DFT results

BiIn2SbSe4Te2 (#8)
functional: r2SCAN+D3(BJ)
hole mass (harmonic mean over directions): 0.428 m_e
highest zone-centre vibration of the computed cell: 188.9 cm⁻¹
energy of mixing from InSbSe2Te and InBiSe2Te in the P3m1 structure: -0.105 meV/atom

Cu3Au-type Cu3Pd
functional: HSE06 hybrid DFT
volume: 12.8 Å³ per atom
lab value: volume = 12.56 Å³/atom (diffraction)

GaScN2 (#10), (100) biaxial strain, ε = -1.2%
functional: HSE06 hybrid DFT
calculated smallest direct gap: 2.529 eV
energy relative to the unstrained cell: 4.592 meV/atom
mean in-plane stress, positive in tension: -6.032 GPa

InAlP2 (P-4m2), at 0.5 GPa
functional: SevenNet-0 (machine-learned potential)
lowest optical phonon at the zone centre (negative if imaginary): 59.32 cm⁻¹